DFT results

We ran PET-OMat-S (machine-learned potential) on Pb3ZnTe4 in #215 and found that its E_form is -0.26 eV per atom.
We ran DFT-r2SCAN on β-UCdO4 ([001] axis strained uniaxially by +2.4%) and found that its E(ε) − E(0) is 6.239 meV/atom and its tension-positive uniaxial stress is 5.767 GPa.
Experiment gives unstrained ZnPo (F-43m) a volume of 31.39 Å³/atom (diffraction). We ran r²SCAN+SOC on ZnPo in P63mc (+1% biaxial strain in the (0001) plane) and found that its V/N is 32.6 A^3/atom.
We ran PBEsol+SOC on CsUZrTe5 in Pmma (+2.25% shear strain between [001] and [010]) and found that its DOS near EF (about ±0.4 eV) is 0.832 states/eV per atom, its largest local magnetic moment (spin contribution) is 1.439 Bohr magnetons and its magnitude of the largest atomic orbital magnetic moment is 2.140 Bohr magnetons.
We ran PET-MAD-S 1.6 (machine-learned potential) on Pt3AgCu4 in #25 and found that its V/N is 13.9 A^3/atom.
We ran PET-OMAD-S (machine-learned potential) on Ca3RhCu in #11 and found that its bulk modulus is 42 GPa.
We ran DFT-r2SCAN on TaGaF3 in Pm-3m (remark: doubtful: a missing or small moment may come from starting with too little spin, or none) and found that its DOS near EF (about ±0.4 eV) is 1.064 states/eV per atom.
We ran DFT-PBEsol on MnIr3Ga4 in Im-3m (remark: not the ground state) and found that its V/N is 13.4 A^3/atom.
We ran DFT-r2SCAN on TiSiGe in Fdd2 (+1% uniaxial strain along [100]) and found that its distance from Si to its farthest first-shell neighbor is 2.856 Å and its mean transverse normal strain is -0.134 %.
We ran PBE0 on Ba2La2O5 in #14 ((001) plane strained biaxially by +0.75%) and found that its computed minimum direct band gap is 6.044 eV.
When SrZrSb in I4/mmm (+1.2% biaxial strain in the (001) plane) is calculated with TM, the V/N is 29.3 A^3/atom.
We ran HISS on HfPdAgAl in #216 and found that its computed band gap Eg is 0.00 eV.
We ran DFT-r2SCAN on Cr2ZrTi2CO4 in #44 (remark: doubtful) and found that its E_form is -1.89 eV per atom.
When Ba2BiVN4 in #99 is calculated with MS2 (remark: doubtful: it includes the strain energy of another functional's geometry), the E_form is -0.39 eV per atom.
We ran DFT-HSE06 on Cu4ZnCdSi2S4Se4 in P1 (+0.5% uniaxial strain along [010]) and found that its computed minimum direct band gap is 1.982 eV.
When Na3CrO4 in #121 is calculated with RPA@r²SCAN, the E_form is -1.94 eV per atom.
When Sn4SbAs2 in #1 is calculated with DFT-HSE06 (remark: doubtful: it includes the strain energy of another functional's geometry), the configurational energy (I-42m ordering taken as zero) is 13.63 meV/atom.
We ran DFT-HSE06 on CrRhPtPd in #99 and found that its DOS near EF (about ±0.4 eV) is 0.538 states/eV per atom and its largest local magnetic moment (spin contribution) is 3.201 Bohr magnetons.
When SnO in I4/m (+1.2% biaxial strain in the (100) plane) is calculated with rev-vdW-DF2 (remark: doubtful), the electron effective mass m* is 0.69 m_e.
We ran PBEsol+D3(BJ) on BaSrSbBr in #160 and found that its hole effective mass (harmonic mean over directions) is 0.454 m_e.
When Nb16CuPt in #65 ((010) plane strained biaxially by +0.8%) is calculated with DFT-r2SCAN, the distance from Pt to its farthest first-shell neighbor is 2.833 Å and the strain component in the direction normal to (010) is -0.965 %.
When Mn4GeC2As in #187 is calculated with vdW-DF2, the magnetic moment per atom is 0.92 μ_B/atom.
When Cs3KF4 in R3m is calculated with AM05, the hole effective mass (harmonic mean over directions) is 1.957 m_e.
When Cd5CuO6 in #157 is calculated with DFT-r2SCAN, the magnetic moment per atom is 0.08 μ_B/atom.
When Ti2FeIr2PdTl2 in P-4m2 (on the lattice of Ti2FeIr2PdAl2) is calculated with DFT (LDA), the magnetic moment per atom is 0.05 μ_B/atom.
When HfZrZn2Ga4 in I4/mmm (+0.5% biaxial strain in the (110) plane) is calculated with rMS-RPBEl, the computed band gap Eg is 0.00 eV.
When Hf3Fe4Ga in #166 is calculated with DFT (LDA) (remark: doubtful: it includes the strain energy of another functional's geometry), the E_form is -0.38 eV per atom.
When ordered W0.25Mo0.75STe in #187 is calculated with DFT (LDA), the computed band gap Eg is 0.00 eV.
When 2H-CuAlO2 ((10-10) plane strained biaxially by +1.5%) is calculated with SCAN+rVV10, the electron effective mass m* is 0.68 m_e.
We ran DFT-HSE06 on TiNbSn2As2 in #99 and found that its DOS near EF (about ±0.2 eV) is 0.202 states/eV per atom.
We ran MACE-MPA-0 (machine-learned potential) on Zn3N2 in #139 (remark: without LO-TO splitting) and found that its maximum zone-center phonon frequency (no LO-TO splitting) is 626 cm-1.
In experiments on unstrained AgAlSe2 (chalcopyrite, I-42d), the refractive index is 2.47. When chalcopyrite AgAlSe2 in I-42d (-1% uniaxial strain along [001]) is calculated with DFT-HSE06, the onset of the high-absorption region (α ≥ 10/μm) is 3.867 eV, the reflectance at 589 nm is 18.44 %, the refractive index at 589 nm is 2.505, the extinction coefficient k at 589 nm is 0.000, the refractive index at 193 nm is 2.398 and the extinction coefficient k at 193 nm is 1.628.